DFT results

tetragonal RhPtAl₂ (P4/mmm) was studied in DFT-PBEsol, where its lattice constant a equals 3.091 Å, its lattice constant c equals 5.751 Å, its density equals 10.63 g/cm³ and its mean distance to the nearest neighbour equals 2.606 Å.
Within DFT-PBEsol, Ti2V2Si3Ge (Pmm2) (+3% uniaxial strain along [001]) is found to have a lattice constant a of 3.402 Å, a lattice constant b of 4.246 Å, a lattice constant c of 7.633 Å, a density of 5.339 g/cm³, a mean distance to the nearest neighbour of 2.519 Å and a shortest distance from Ti to its first shell of neighbours of 2.564 Å.
Within DFT-PBEsol, tetragonal WSi₂ (I4/mmm) (+2% uniaxial strain along [001]) is found to have a lattice constant a of 3.193 Å, a lattice constant c of 7.976 Å, a density of 9.803 g/cm³, a mean distance to the nearest neighbour of 2.614 Å, a shortest distance from Si to its first shell of neighbours of 2.614 Å and a longest distance from Si to its first shell of neighbours of 2.671 Å. In experiments on unstrained WSi2 (I4/mmm), a = 3.211 Å. In experiments on unstrained WSi2 (tetragonal, I4/mmm), the density is 9.87 g/cm³ (theoretical density).
rhombohedral ordered ZnSn₀.₅Ge₀.₅O₃ (R3) was studied in DFT (LDA), where its lattice constant a equals 5.101 Å, its lattice constant c equals 13.63 Å, its density equals 6.778 g/cm³, its mean distance to the nearest neighbour equals 1.932 Å, its shortest distance from Ge to its first shell of neighbours equals 1.876 Å and its longest distance from Ge to its first shell of neighbours equals 1.950 Å.